DFT results

Calculations on Sb impurity in Cu at 320 °C and −1.5 GPa with PBEsol barriers and modes in the five-frequency model (remark: positive pressure is hydrostatic tension) yield a log10 of the impurity diffusion coefficient in cm² s⁻¹ of -17.26. With r²SCAN+rVV10, we obtain for LuNi4Cd (F-43m) a D_calc of 10.69 g/cm3, an E_compound − E_competing phases of -62 meV atom⁻¹, a cohesive energy of the solid of 4.61 eV/atom and a density of states at the Fermi level of 0.66 per eV per atom. With r²SCAN+rVV10, we obtain for ThAsSe (P4/nmm) a D_calc of 8.86 g/cm3, an E_compound − E_competing phases of 7 meV atom⁻¹, a cohesive energy of the solid of 5.72 eV/atom and a density of states at the Fermi level of 0.33 per eV per atom. With r²SCAN, we obtain for Ba2ZnTeO6 (Fm-3m) a magnetic moment of 0.00 μB per atom. Calculations on Na2SnCl6 (R3) with r²SCAN+rVV10 yield an atomic volume of 25.5 Å^3/atom. Calculations on BaRhGa (P4/nmm) with GGA-PBE yield an atomic volume of 27.7 Å^3/atom. Calculations on Li3AlSe3 (P1) with r²SCAN yield a formation energy of -1.30 eV/atom. With r²SCAN, we obtain for the Pd5GaP (100) surface (P4/mmm) a surface energy per unit area of 1.47 J/m². With HSE (33% exact exchange) defect energies in mass action, we obtain for ZnTe grown at 700 °C (anion share 0.5) with As at a doping level of 10^17.1 cm⁻³ a log10 of the p-type carrier density in 1/cm³ of 17.05 and a supersaturation Δμ of -0.611 eV. Experiment gives Na3YCl6 (P21/c) a volume of 25.23 Å³/atom (293 K, diffraction). Calculations on Na3YCl6 (Fddd) with r²SCAN+rVV10 yield an atomic volume of 25.8 Å^3/atom. With r²SCAN+rVV10, we obtain for Y2CAt2 (R-3m) a D_calc of 7.16 g/cm3 and an E_compound − E_competing phases of -1 meV atom⁻¹. Calculations on the −0.3% strained Pt3Cu/Ir(111) surface at 180 °C with our DFT code (PBE) yield a center of the d band of -2.56 eV, an energy of the most favorable exchange with the second layer of 0.23 eV, a C–O stretching mode of atop-bound CO of 2068 1/cm and a degree of surface coverage by CO of 0.50 ML. Calculations on TlOCl (Pmmn) with HSE06+D3 yield a formation energy of -0.74 eV/atom. Calculations on AlOI (Pca21) with r²SCAN+D4 yield a calculated direct band gap of 2.29 eV. With r²SCAN, we obtain for Rh2GaSn2 (P-3m1) an atomic volume of 18.0 Å^3/atom. With rev-vdW-DF2, we obtain for YTeI (Pmmn) a D_calc of 5.04 g/cm3 and an E_compound − E_competing phases of 5 meV atom⁻¹. Calculations on silicon containing 10^16.1 In atoms/cm³ and 10^20 Sn atoms/cm³ as grown in a 10^0 bar hydrogen ambient at 550 °C with VASP (PBEsol with hybrid band edges) (remark: an upper limit) yield a log₁₀ of the concentration of compensating charges in cm⁻³ of 12. Calculations on BaHfSe3 (P63/mmc) with GGA-PBE yield a magnetic moment of 0.00 μB per atom. Calculations on double perovskite Sr2InTaO6 with r²SCAN yield an optical dielectric constant calculated with r2SCAN of 4.12. With r²SCAN+rVV10, we obtain for RbHS (P21/m) a D_calc of 2.56 g/cm3, an E_compound − E_competing phases of 13 meV atom⁻¹ and a cohesive energy of the solid of 3.00 eV/atom. With HSE, we obtain for three-coordinated O vacancy next to the Al dopant in the HfO2 layer of a HfO2 (5 nm)/SiO2 (3.6 nm) stack an Eb of 1.31 eV. Calculations on H_i in delafossite CuRhO2 (R-3m) with the study of a defect (r²SCAN, against HSE06's band edges) yield an energy of formation of the defect with the Fermi energy at the gap centre, in the growth limit that favours it of 1.59 eV and a H⁺ interstitial formation energy at the valence band edge of 0.94 eV. Calculations on PbICl (P4/nmm) with r²SCAN+rVV10 yield an atomic volume of 30.4 Å^3/atom. Calculations on P on S's site in Rb2SiS3 (C2/m) with r²SCAN+rVV10, against HSE06's band edges yield a donor ionization energy of 2.84 eV, a height of the impurity acceptor level above the valence-band edge of 1.80 eV and a distance of the deepest charge transition level from the closer band edge of 1.80 eV.